GeIrO4 (Cmmm) | r2SCAN | largest atomic magnetic moment 0.32 Bohr magnetons | volume magnetization μ0M 0.00 T | magnitude of the spin polarisation of the Fermi-level density of states 0.00 % | FM stabilisation energy against the most favourable competing order -13 meV per magnetic atom
RuSr3KO6 (R-3c) | r2SCAN | bulk modulus B 90 GPa
AuCuS (Cmcm) | HSE06 | calculated smallest valence-to-conduction band separation at the same k-point 1.22 eV
Pd2Nb4Ca (I4/mmm) | r2SCAN | average volume per atom 18 A^3/atom
LiGaS2 (Pna21) | QSGW | calculated energy gap 5.5 eV [experimental value: band gap = 3.93 eV (300 K, optical absorption)]
BiInO3 (Pna21), (310) surface | r2SCAN | surface energy γ 0.8 J m⁻²
Ti2Ni3Bi3 (P4/nmm) | r2SCAN+rVV10 | formation energy -0.2 eV/atom
Fe2Ni3Mg6O12 (C2) | r2SCAN+U | density 4.71 g/cc | E_hull (compound itself excluded from the hull) 42 meV atom⁻¹
CaCu2O3 (Cmmm) | r2SCAN+U+rVV10 | density 5.09 g/cc | E_hull (compound itself excluded from the hull) 50 meV atom⁻¹
Sc6Si (C2/m) | r2SCAN | formation energy -0.2 eV/atom
Bi2Ba6O11 (P1) | HSE06 | calculated energy gap 3.2 eV
ZnCdMgO3 (Cmc21) | r2SCAN | formation energy -1.9 eV/atom
Al2Co2Si (P-4c2) | r2SCAN | net magnetic moment μ 0.0 μ_B/atom
MoTiZn2N4 (P63mc) | r2SCAN | formation energy -0.7 eV/atom
TiTbLa2O6 (P21/c) | r2SCAN+U (remark: 4f moments left out) | largest atomic magnetic moment 0.65 Bohr magnetons | volume magnetization μ0M 0.00 T | FM stabilisation energy against the most favourable competing order -5 meV per magnetic atom
Ge2TcO6 (P-31m), (21-30) slab | r2SCAN | ionisation energy 6.4 eV
Sr5P2O2 (Pbam) | r2SCAN+rVV10 | formation energy -2.0 eV/atom
CuSrO (P-6m2) | r2SCAN | formation energy -1.6 eV/atom
InGe2As (I-42d), (112) slab | r2SCAN+rVV10 | surface energy γ 0.7 J m⁻²
VFeCoO5 (Pnma) | r2SCAN | formation energy -1.9 eV/atom
Nb4CoSiTe4 (Ibam), double counting: fixed, bands: pbesol, kelvin: 600 | PBEsol+DMFT at 600 K with a fixed double counting | proportion of states on the magnetic ions at the poorer edge of the DMFT band gap, defined as 0 if the gap is absent or set by a broad band 0.00 %
Fe9F29 (P63/m) | r2SCAN+U | net magnetic moment μ 0.1 μ_B/atom
Nb2O3 (C2/c), element: Li | r2SCAN | average binding energy per Li atom in the voids 0.53 eV | average Li intercalation voltage 0.53 V | volumetric swelling on lithium uptake 4.0 % | inserted Li per f.u. 1 | ΔE vs. competing phases (Li-filled host) 363 meV atom⁻¹
Sn5AuGe (P1), NM calculation | r2SCAN | density 6.85 g/cc | cohesive energy (E_coh) 3.38 eV/atom | D(EF) 0.158 per eV per atom
AgNbO4 (P1) | r2SCAN | net magnetic moment μ 0.0 μ_B/atom
VNbAl2Te6 (P1) | r2SCAN+rVV10 | calculated energy gap 0.2 eV
Fe2O(PO4) (I41/amd) | r2SCAN+U | calculated energy gap 0.1 eV
RhOF (Pmn21), light: 405, lifetime: 1, gap: HSE06, bands: semilocal | a photovoltaic cell's simulation (drift-diffusion, with HSE06's gap and AMSET on r2SCAN's bands) | monochromatic cell efficiency η at 405 nm 44.9 % | Voc (405 nm laser) 1.56 V | zero-bias spectral responsivity (SR) at a laser wavelength of 405 nm 327 mA/W | FF under 405 nm laser irradiation 88 %
NbInO2F2 (Pna21) | HSE06 | calculated energy gap 3.1 eV
Li3Fe2O5 (C2/c) | r2SCAN+U | largest atomic magnetic moment 3.90 Bohr magnetons | volume magnetization μ0M 0.00 T | FM stabilisation energy against the most favourable competing order -68 meV per magnetic atom
TiAl4O8 (R-3m) | HSE06 | calculated smallest valence-to-conduction band separation at the same k-point 3.11 eV | density 3.78 g/cc | E_hull (compound itself excluded from the hull) 262 meV atom⁻¹
MoScF6 (Fm-3m) | r2SCAN | density 3.17 g/cc | E_hull (compound itself excluded from the hull) 7 meV atom⁻¹ | cohesive energy (E_coh) 5.29 eV/atom